Ti5Ga3 (P63/mcm): calculated and measured properties

Lattice constant a. Calculations give 7.541 Å with DFT-PBEsol. Measurements give 7.604 Å (diffraction).

Lattice constant c. Calculations give 5.225 Å with DFT-PBEsol. Measurements give 5.288 Å (diffraction).

Volume. Calculations give 16.31 Å³/atom with r2SCAN+rVV10, 16.45 Å³/atom with DFT (r2SCAN) and 16.65 Å³/atom with DFT-PBE. Experiment gives 16.55 Å³/atom (diffraction).